First-principles data

## CaGeO3 perovskite (Pnma), carriers: electrons
a model fitted to full electron-phonon transport (PBEsol, on bands fitted to HSE06's) results
highest direction-averaged electron power factor (PF), modelled by a fit to full matrix elements: 4.4 μW/(cm K²)

## AlBe2CuTe4 (I-4)
HSE06 results
calculated energy gap: 2.40 eV

## InCdPS (P3m1)
HSE06 results
volume: 25.6 Å³/atom

## SnSe (R-3m)
r2SCAN+rVV10 results
E_form: -0.42 eV/atom
lab value: SnSe (Pnma): formation enthalpy -89.96 kJ/mol